Simulation summary

When ScTaO4 (C2/c, #15) is calculated with PBEsol, the formation energy is -3.22 eV/atom.
When Na2SrPbBr6 (R3, #146) is calculated with PET-OMat-S (machine-learned potential), the formation energy is -1.68 eV/atom.
We ran r2SCAN+rVV10 on Sc2NiAs (Amm2) and found that its formation energy is -1.02 eV/atom.
We ran BLYP on In3Al2GaP6 (C2/m, #12) and found that its formation energy is -0.06 eV/atom.
When ordered In0.5Ga0.5As0.75Sb0.25 (P3m1, #156) is calculated with PBEsol, the formation energy is -0.15 eV/atom.
We ran rVV10 on In2Ga2Te3Se3 (Cm) and found that its formation energy is -0.35 eV/atom.
We ran r2SCAN+SOC on CaAuAgIn (F-43m, #216) and found that its formation energy is -0.49 eV/atom.
When TiVP (P-62m, #189) is calculated with vdW-DF (remark: doubtful: it includes the strain energy of another functional's geometry), the formation energy is -0.87 eV/atom.
When valentinite (Sb2O3) is calculated with PBEsol, the formation energy is -1.34 eV/atom. When Sb2O3 (Pccn) is measured, the formation enthalpy is -708.6 kJ/mol (valentinite, 298.15 K).
We ran vdW-DF-cx on MgFe2SiP (I4mm, #107) (remark: doubtful: it includes the strain energy of another functional's geometry) and found that its formation energy is -0.51 eV/atom.
When Sr4SnTe5 (I4/mmm, #139) is calculated with optB86b-vdW (remark: doubtful: it includes the strain energy of another functional's geometry), the formation energy is -1.49 eV/atom.
We ran PBEsol on CsGeSbBr6 (P312) and found that its formation energy is -1.02 eV/atom.
When InGa3Sb2As2 (R3m) is calculated with optB86b-vdW (remark: doubtful: it includes the strain energy of another functional's geometry), the formation energy is -0.16 eV/atom.
When Hf2BiN (P6_3/mmc, #194) is calculated with MS1, the formation energy is -0.84 eV/atom.
When NaMgBi (R-3m, #166) is calculated with HSE06 (remark: doubtful: it includes the strain energy of another functional's geometry), the formation energy is -0.46 eV/atom.
We ran LDA on CaYZn4 (Immm, #71) (remark: doubtful: it includes the strain energy of another functional's geometry) and found that its formation energy is -0.33 eV/atom.
We ran LDA on HfNb2O4 (I4_1/amd, #141) (remark: doubtful: it includes the strain energy of another functional's geometry) and found that its formation energy is -2.73 eV/atom.
When Ba2ScTaO6 (P4/mmm, #123) is calculated with SevenNet-0 (machine-learned potential), the formation energy is -3.22 eV/atom.
When ScAlN2 (Amm2) is calculated with PET-OMAD-S (machine-learned potential), the formation energy is -1.61 eV/atom.
When Hf2PdCu2 (I4/mmm) is calculated with HSE06, the formation energy is -0.29 eV/atom.
We ran SCAN on Mo3C2 (C2/m, #12) (remark: doubtful: it includes the strain energy of another functional's geometry) and found that its formation energy is -0.03 eV/atom. Experiment gives Mo3C2 (phase not stated) a formation enthalpy of -64 kJ/mol.
When ZrIrCuIn (F-43m, #216) is calculated with r2SCAN, the formation energy is -0.50 eV/atom.
We ran PBEsol on Co2FeAl (P4/mmm) and found that its formation energy is -0.32 eV/atom. Experiment gives Co2FeAl (alloy, Pm-3m) a formation enthalpy of -90 kJ/mol, or -0.2332 eV/atom (298 K, high-temperature direct synthesis calorimetry).
We ran PET-OMAD-S+D3(BJ) (machine-learned potential) on CsRbCaH4 (I4mm, #107) and found that its formation energy is -0.42 eV/atom.